PBE+U gives delafossite AlCuO2 [R-3m, no. 166] a V/N of 10.4 Å^3/atom. As measured, AlCuO2 (R-3m) has a volume of 10.04 Å³/atom (diffraction).

AM05 gives Cu2LiGe [Fm-3m, no. 225] a V/N of 12.4 Å^3/atom. In experiments on Cu2LiGe (Fm-3m), the volume is 12.78 Å³/atom (diffraction).

PBEsol+D3(BJ) gives vacancy-ordered double perovskite Cs2PbCl6 [Fm-3m] a V/N of 28.8 Å^3/atom. In the lab, it shows a volume of 31.39 Å³/atom (diffraction).

PET-OMat-S (machine-learned potential) predicts that Ca2ZnN2 [I4/mmm] has a V/N of 16.4 Å^3/atom. When it is measured, the volume is 16.26 Å³/atom (diffraction).

GGA-PBEsol predicts that Li2PdO2 [Immm] (-1.5% uniaxial strain along [010]) has a V/N of 10.2 Å^3/atom. Experiment gives unstrained Li2PdO2 (Immm) a volume of 10.41 Å³/atom (diffraction).

DFT-LDA predicts that CuAl2 [Immm, no. 71] has a V/N of 13.8 Å^3/atom. In the lab, CuAl2 (I4/mcm) shows a volume of 14.96 Å³/atom (diffraction).

GFN1-xTB (tight binding) predicts that zincblende Sn0.5Ge0.5 (ε_biax = +1.6% in the (001) plane) has a V/N of 28.6 Å^3/atom.

GGA-PBE predicts that cubic CdS [F-43m, no. 216] has a V/N of 26.5 Å^3/atom. In the lab, CdS (F-43m) shows a volume of 24.81 Å³/atom (diffraction).